First-principles data

Cd$_6$S$_5$Te (No. 5), (100)-oriented surface, 12.6 Å film by r2SCAN -> calculated smallest direct gap 1.690 eV
Sb2SeTe2 (C2/m) by HSE06+D3 -> calculated smallest direct gap 0.417 eV; vs observed: Sb2SeTe2 (alloy, R-3m): band gap = 0.24 eV (300 K, infrared transmission)
TlCdSbBr$_6$ (No. 149), (11$\bar{2}$0)-oriented surface, 7.1 Å film by HISS -> calculated smallest direct gap 4.432 eV
PbCO$_2$Cl (No. 12), (110)-oriented surface, 16.6 Å film by HSE12s -> calculated smallest direct gap 4.738 eV
BSe (No. 164), 2D sheet, 2 layers by EV93 (remark: doubtful: the cell may not be fully relaxed) -> calculated smallest direct gap 3.157 eV
CsKPdH$_4$ (No. 119), (100)-oriented surface, 6.1 Å film by HISS+SOC -> calculated smallest direct gap 4.556 eV
SrCu$_2$Se$_2$ (No. 164), (10$\bar{1}$1)-oriented surface, 9.5 Å film by HSE06 -> calculated smallest direct gap 1.873 eV
CaPbO$_3$ (No. 62), (001)-oriented surface, 11.3 Å film by r2SCAN -> calculated smallest direct gap 1.029 eV